First-principles data

* C₄H₁₄N₂O₁₀Te₂V₂ [P1̄, #2]: r2SCAN+U+rVV10 bandgap pressure coefficient α_P -123 meV/GPa, computed band-gap deformation potential dE_g/d ln V 2.96 eV, computed rate of change of the minimum vertical gap with the natural logarithm of volume 2.79 eV, bulk modulus 24.1 GPa
* scheelite VDyO₄: r2SCAN meta-GGA (remark: 4f levels left out) bandgap pressure coefficient α_P 4.9 meV/GPa, computed band-gap deformation potential dE_g/d ln V -0.79 eV, computed rate of change of the minimum vertical gap with the natural logarithm of volume -0.79 eV, bulk modulus 161 GPa [observed: bulk modulus 153 GPa (powder, high-pressure XRD in boron nitride)]